Within rVV10, Sn2SSe (Pmn2_1) is found to have a volume of 27.5 Å³/atom.
Within HSE06@PBE, GeSiO4 (C222_1) (+2% axial strain along [001] at fixed cross-section) is found to have a calculated band gap of 6.10 eV.
Cd2Cs5As3 (I4/mmm) was studied in DFT-PBEsol, where its formation energy equals -0.17 eV/atom.
Sn3Ge4S7 (C2/m) was studied in optB86b-vdW, where its calculated band gap equals 0.00 eV.
AlIn3P4 (P-43m) (+2.4% isotropic strain within the (001) plane) was studied in r2SCAN+D3(BJ)-ATM, where its volume equals 24.5 Å³/atom.
Within DFT-PBEsol, MnCsAs (P4/nmm) is found to have a density of 4.182 g/cm³, a mean distance to the nearest neighbour of 2.812 Å, a lattice constant a of 4.078 Å, a lattice constant c of 12.55 Å and a mean distance from the Cs site to its 13 nearest neighbours of 3.912 Å.
Si5C4Sn (R3m) (under an applied pressure of 3 GPa) was studied in GFN1-xTB (tight binding), where its density of states within about 0.2 eV of the Fermi level equals 0.135 states/eV per atom.
ψ-In2Au3 (+2.4% isotropic strain within the (0001) plane) was studied in DFT-PBE, where its lattice constant a equals 4.808 Å, its lattice constant c equals 5.671 Å, its density equals 12.00 g/cm³, its mean distance to the nearest neighbour equals 2.828 Å, its shortest distance from In to its first shell of neighbours equals 2.789 Å and its longest distance from In to its first shell of neighbours equals 3.474 Å. Experimentally, unstrained In2Au3 (P-3m1) has a = 4.537, c = 5.659 Å (X-ray diffraction).
Within DFT-PBEsol, HfZrN (Cmmm) (-1% uniaxial strain along [010]) (remark: without LO-TO splitting) is found to have a highest zone-center phonon of 576 cm-1.
Within DFT-PBEsol, Ag2Ba2PSb (P-6m2) (keeping the Ba2Ag2PAs lattice) is found to have a mean distance to the nearest neighbour of 2.844 Å and a mean distance from the Sb site to its 3 nearest neighbours of 2.598 Å.
Within DFT-r2SCAN, CuSe (F-43m) is found to have a bulk modulus of 78 GPa.
Within DFT-PBE, SnIn5 (C2/m) (-0.75% isotropic strain within the (010) plane) is found to have a volume of 27.9 Å³/atom.
Within DFT-PBE, Ni3Pt3FeCo (P-4m2) is found to have a formation energy of -0.12 eV/atom.
MnCsI3 (P6_3/mmc) (-3.6% isotropic strain within the (0001) plane) was studied in DFT-PBE, where its largest spin moment on one atom equals 4.213 μB, its energy relative to the unstrained cell equals 9.829 meV/atom and its mean in-plane stress, positive in tension equals -1.100 GPa. In the lab, unstrained MnCsI3 (P63/mmc) shows an ordered moment of 3.7 μB (powder, for Mn, neutron diffraction).
Within DFT-PBE, Ru5Mo (P-3m1) is found to have a density of 11.78 g/cm³, a mean distance to the nearest neighbour of 2.675 Å, a lattice constant a of 2.738 Å, a lattice constant c of 26.10 Å and a mean distance from the Mo site to its 12 nearest neighbours of 2.736 Å.
Within DFT-r2SCAN, Au3InO2 (Pmma) (uniaxial strain ε = +0.75% along [001]) is found to have a density of states within about 0.4 eV of the Fermi level of 0.159 states/eV per atom, an energy relative to the unstrained cell of -0.006 meV/atom and a uniaxial stress, positive in tension of 0.118 GPa.
Within PET-OMat-S+D3(BJ) (machine-learned potential), InSbSe2Te (R3m) is found to have a lowest optical phonon at the zone centre (negative if imaginary) of 43.95 cm⁻¹.
Cd3Cu2P10 (R3m) (uniaxial strain ε = +1% along [1-100]) was studied in WC, where its hole mass (harmonic mean over directions) equals 0.305 m_e.
TiHfPb2O6 (I4mm) (+2% (100) biaxial strain, out-of-plane dimension fixed) was studied in PET-OMAD-S+D3(BJ) (machine-learned potential), where its energy relative to the unstrained cell equals 9.612 meV/atom and its mean in-plane stress, positive in tension equals 5.638 GPa.
Within DFT-PBEsol, CoAl (Pm-3m) (on the lattice of CoSi) is found to have a density of states within about 0.2 eV of the Fermi level of 0.404 states/eV per atom, a mean Fermi velocity of 3.430 10⁵ m/s and a largest spin moment on one atom of 0.000 μB.
Within SevenNet-0 (machine-learned potential), Sn2Au3Ag3 (Pm) (remark: without LO-TO splitting) is found to have a highest zone-center phonon of 132 cm-1.
Within DFT-r2SCAN, L12 Ni3Co (Pm-3m) is found to have a bulk modulus of 225 GPa.
SnPbCTe (R3m) was studied in rVV10, where its lowest optical phonon at the zone centre (negative if imaginary) equals 34.88 cm⁻¹.
Within DFT-PBE, Mo3WS8 (Pmm2) (+1% isotropic strain within the (010) plane) is found to have a calculated band gap of 0.77 eV.
Within DFT-PBE, MgKSb (P4/nmm) (-3% isotropic strain within the (110) plane) (remark: doubtful) is found to have a hole mass (harmonic mean over directions) of 0.529 m_e.
VNb2TaO10 (Pm) (uniaxial strain ε = -0.75% along [100]) was studied in r2SCAN+D3(BJ) (remark: doubtful), where its hole mass (harmonic mean over directions) equals 2.168 m_e.
Within DFT-PBE, a 2D slab of Bi3SbTe6 is found to have an electron affinity of 4.29 eV.
Within revPBE, ZnHgCdSe3 (Imm2) is found to have a volume of 29.2 Å³/atom.
Within HSE06@PBE, Zn2GaAl3O8 (Cm) is found to have a calculated band gap of 4.04 eV.
SrCaO2 (P-6m2) was studied in HSE06@PBE, where its calculated smallest direct gap equals 5.008 eV.
Within DFT-PBEsol, monoclinic InSe is found to have a calculated smallest direct gap of 0.996 eV. Measurements on InSe (layered) find a smallest direct gap of 1.42 eV (optical).
Within DFT-PBE, NiSi (P6_3/mmc) is found to have a formation energy of -0.40 eV/atom. Measurements on NiSi (Pnma) find a formation enthalpy of -85.3 kJ/mol (298 K).